Crystal & Symmetry & Case & Functional & Remark & Result & experimental value \\
\hline
AuSn2Sb & R-3m & +2% biaxial strain in the (0001) plane & GGA-PBEsol & - & min. optical phonon freq. at Γ (imag. as negative) 69.83 1/cm & - \\
rhombohedral Sb & R-3m, #166 & biaxially strained by +3% in the (10-10) plane & PET-OMAD-S (machine-learned potential) & - & average volume per atom 31 Å³ per atom & unstrained Sb (R-3m): volume = 30.20 Å³/atom (diffraction) \\
Rh$_{5}$Mg & R32, #155 & - & PET-OMat-S (machine-learned potential) & without LO-TO splitting & highest phonon wavenumber at q = 0 (without LO–TO splitting) 295 1/cm & - \\
SbSO & I4/mmm, #139 & - & LDA (VWN) & - & calculated band gap 0.0 eV & - \\
Na$_{3}$KS$_{2}$ & P-4m2, #115 & - & GGA-PBEsol & without LO-TO splitting & highest phonon wavenumber at q = 0 (without LO–TO splitting) 222 1/cm & - \\
GaRhSr & P4/nmm, #129 & - & MACE-MPA-0 (machine-learned potential) & - & min. optical phonon freq. at Γ (imag. as negative) 85.24 1/cm & - \\
InGaAl2N4 & I-4 & -1.5% biaxial strain in the (001) plane & GGA-PBEsol & - & min. optical phonon freq. at Γ (imag. as negative) 172.2 1/cm & - \\
La6TeS12 & R-3 & - & GGA-PBEsol & - & bulk modulus B$_{0}$ 60 GPa & - \\
Al$_{3}$CuSr & Fmm2, #42 & - & GGA-PBEsol & - & average volume per atom 20 Å³ per atom & - \\
γ-Si$_{3}$N$_{4}$ & - & biaxially strained by +3% in the (111) plane & non-SCC DFTB (tight binding) & - & min. optical phonon freq. at Γ (imag. as negative) -421.5 1/cm & - \\
Sn$_{2}$Pb$_{2}$Se$_{3}$Te & Pmmm, #47 & - & optB86b-vdW & - & ΔH$_{f}$ -0.5 eV atom⁻¹ & - \\
IrRuTi$_{4}$Si$_{4}$ & C2/m, #12 & - & GGA-PBEsol & - & average volume per atom 15 Å³ per atom & - \\
A15 Nb$_{3}$Si & - & biaxially strained by +1% in the (001) plane & r²SCAN & - & DOS within ~0.2 eV of E$_{F}$ 1.273 states/eV per atom; total energy per atom referenced to zero strain 3.028 meV per atom; average in-plane normal stress (+ tensile, − compressive) 3.082 GPa & - \\
Cs2CaCd2S4 & C2/m & -1.2% uniaxial strain along [100] & HSE & - & calculated direct band gap 2.993 eV & - \\
Na$_{2}$K$_{2}$SiO$_{4}$ & C2/m, #12 & - & SevenNet-l3i5+D3(BJ) (machine-learned potential) & without LO-TO splitting & highest phonon wavenumber at q = 0 (without LO–TO splitting) 627 1/cm & - \\
AlSc$_{3}$GaN$_{5}$ & P1, #1 & - & GGA-PBEsol & - & bulk modulus B$_{0}$ 162 GPa & - \\
AlGaP$_{2}$ & P-4m2, #115 & - & HSE & doubtful: it includes the strain energy of another functional's geometry & ΔH$_{f}$ -0.6 eV atom⁻¹ & - \\
Sn$_{2}$Cu$_{2}$Y$_{2}$Se$_{5}$S & P1, #1 & - & HSE & doubtful: the cells may differ in a second way, such as a distortion that only some of them made, so their differences needn't come from the stated change & calculated band gap 1.6 eV & - \\
w-AlN & - & biaxially strained by -0.75% in the (11-20) plane & r²SCAN & - & calculated band gap 4.9 eV & unstrained AlN (P63mc): band gap = 6.28 eV \\
AsSBr & P63mc & - & rev-vdW-DF2 & - & average volume per atom 24 Å³ per atom & - \\
AlGaS$_{3}$ & Cc, #9 & - & GGA-PBEsol & - & bulk modulus B$_{0}$ 34 GPa & - \\
NbPO5 & P4/nmm & -0.8% biaxial strain in the (100) plane & r2SCAN+D3(BJ)-ATM & - & total energy per atom referenced to zero strain 1.290 meV per atom; average in-plane normal stress (+ tensile, − compressive) -2.194 GPa & - \\
Pd$_{5}$PtGeSi$_{2}$ & Amm2, #38 & - & MACE-MPA-0 (machine-learned potential) & without LO-TO splitting & highest phonon wavenumber at q = 0 (without LO–TO splitting) 372 1/cm & - \\
SrOBr & C2/m, #12 & - & HSE06+D3 & - & average volume per atom 25 Å³ per atom & - \\